Simulation summary

Within r2SCAN+rVV10, orthorhombic CsAcHgTe₃ (Cmcm) is found to have a calculated smallest direct gap including spin–orbit coupling (SOC) of 1.16 eV.
orthorhombic SrLaAuS₃ (Cmcm) was studied in r2SCAN meta-GGA, where its calculated smallest direct gap including spin–orbit coupling (SOC) equals 1.90 eV.
Bi3ScTi3O12 (Pc) was studied in r2SCAN meta-GGA, where its calculated smallest direct gap including spin–orbit coupling (SOC) equals 2.73 eV.
Within r2SCAN+rVV10, monoclinic Na₅BaTaP₄ (Cc) is found to have a calculated smallest direct gap including spin–orbit coupling (SOC) of 1.46 eV.
rhombohedral K₃SbSeS₃ (R3c) was studied in r2SCAN+rVV10, where its calculated smallest direct gap including spin–orbit coupling (SOC) equals 2.35 eV.
Within r2SCAN+rVV10, K2LiPaTe4 (P2/m) is found to have a calculated smallest direct gap including spin–orbit coupling (SOC) of 0.83 eV.
triclinic Re₂Te₃S (P1̄) was studied in r2SCAN+rVV10, where its calculated smallest direct gap including spin–orbit coupling (SOC) equals 0.80 eV.
Within r2SCAN+rVV10, monoclinic Tl₃SeF (P2₁/m) is found to have a calculated smallest direct gap including spin–orbit coupling (SOC) of 1.08 eV.
Within r2SCAN+rVV10, tetragonal TlPbAcBr₆ (P4₂nm) is found to have a calculated smallest direct gap including spin–orbit coupling (SOC) of 3.06 eV.
Within r2SCAN+rVV10, triclinic AuAlBr₃Cl (P1) is found to have a calculated smallest direct gap including spin–orbit coupling (SOC) of 3.28 eV.
rhombohedral AcHI₂ (R3m) was studied in r2SCAN+rVV10, where its calculated smallest direct gap including spin–orbit coupling (SOC) equals 3.79 eV.
cubic CoTh₆Cl₁₅ (Im3̄m) was studied in r2SCAN+rVV10, where its calculated smallest direct gap including spin–orbit coupling (SOC) equals 0.71 eV.
Within r2SCAN+rVV10, monoclinic Rb₃YAc₂S₆ (C2/m) is found to have a calculated smallest direct gap including spin–orbit coupling (SOC) of 3.04 eV.
orthorhombic K₂HgSn (Cmcm) was studied in r2SCAN meta-GGA, where its calculated smallest direct gap including spin–orbit coupling (SOC) equals 0.40 eV.
Au(O2)Cl (C2/c) was studied in r2SCAN+rVV10, where its calculated smallest direct gap including spin–orbit coupling (SOC) equals 0.43 eV.
Within r2SCAN meta-GGA, wadeite-type Tl₂TiSi₃O₉ is found to have a calculated smallest direct gap including spin–orbit coupling (SOC) of 3.31 eV.
MgTe (Pm-3n) was studied in r2SCAN+rVV10, where its calculated smallest direct gap including spin–orbit coupling (SOC) equals 2.59 eV. When MgTe (F-43m) is measured, the band gap is 3.6 eV.
Within r2SCAN+rVV10, monoclinic Ba₄BiPBr₂ (P2/m) is found to have a calculated smallest direct gap including spin–orbit coupling (SOC) of 0.60 eV.
Within r2SCAN+rVV10, orthorhombic La₂CuScTe₅ (Cmc2₁) is found to have a calculated smallest direct gap including spin–orbit coupling (SOC) of 0.21 eV.
triclinic CsI₇Br₁₂ (P1̄) was studied in r2SCAN+rVV10, where its calculated smallest direct gap including spin–orbit coupling (SOC) equals 0.45 eV.
tetragonal LiLaOTe (P4/nmm) was studied in r2SCAN meta-GGA, where its calculated smallest direct gap including spin–orbit coupling (SOC) equals 2.58 eV.
triclinic TlCoS₄ (P1̄) was studied in r2SCAN+rVV10, where its calculated smallest direct gap including spin–orbit coupling (SOC) equals 0.97 eV.
monoclinic BaSbO₃ (C2/m) was studied in r2SCAN meta-GGA, where its calculated smallest direct gap including spin–orbit coupling (SOC) equals 2.10 eV. In the lab, BaSbO3 (breathing-distorted cubic perovskite, Fm-3m) shows a smallest direct gap of 2.54 eV (powder, 300 K, diffuse reflectance spectroscopy).
Within r2SCAN+rVV10, TlSbO3 (P-31c) is found to have a calculated smallest direct gap including spin–orbit coupling (SOC) of 2.70 eV.
monoclinic HfS₂I₂ (C2/m) was studied in r2SCAN+rVV10, where its calculated smallest direct gap including spin–orbit coupling (SOC) equals 1.73 eV.
Within r2SCAN+rVV10, monoclinic Tl₂HBr₃ (C2/c) is found to have a calculated smallest direct gap including spin–orbit coupling (SOC) of 2.68 eV.
Within r2SCAN+rVV10, C11H15Cl2N2O3Re (P21) is found to have a calculated smallest direct gap including spin–orbit coupling (SOC) of 1.40 eV.
Within r2SCAN meta-GGA, Na2Lu2B2TeO10 (P21/c) is found to have a calculated smallest direct gap including spin–orbit coupling (SOC) of 3.82 eV.
SrAc2S4 (I-42d) was studied in r2SCAN+rVV10, where its calculated smallest direct gap including spin–orbit coupling (SOC) equals 2.82 eV.
Within r2SCAN+rVV10, trigonal Rb₃PbGe₂Cl₉ (P3̄m1) is found to have a calculated smallest direct gap including spin–orbit coupling (SOC) of 0.64 eV.
Within r2SCAN+rVV10, YBi3S6 (P21/m) is found to have a calculated smallest direct gap including spin–orbit coupling (SOC) of 1.09 eV.
K4TlCl5 (I4/m) was studied in r2SCAN+rVV10, where its calculated smallest direct gap including spin–orbit coupling (SOC) equals 3.91 eV.